Calculated properties

[r²SCAN] monoclinic TaPtGe (space group P2₁/m, no. 11), cell parameters taken from VPtGe: DOS within ~0.2 eV of E_F = 0.317 states/eV per atom
[r²SCAN] orthorhombic silicon dioxide (SiO₂) (space group Ibam, no. 72), -1.2% (010) biaxial strain (remark: without LO-TO splitting): ω_max(Γ) = 1237 cm⁻¹ [measured: unstrained SiO2 (P42/mnm): highest zone-centre phonon 966.2 cm⁻¹ (Raman)]
[r²SCAN] tetragonal ordered In₀.₂₅Al₀.₇₅P (space group P-4m2, no. 115), under 1 GPa: (V − V_0)/V_0 = -1.140 %
[DFT-LDA] rhombohedral Hf₂PtNiGe₂ (space group R3m, no. 160), cell parameters taken from Ti₂PtNiGe₂: calculated VBM–CBM gap = 0.84 eV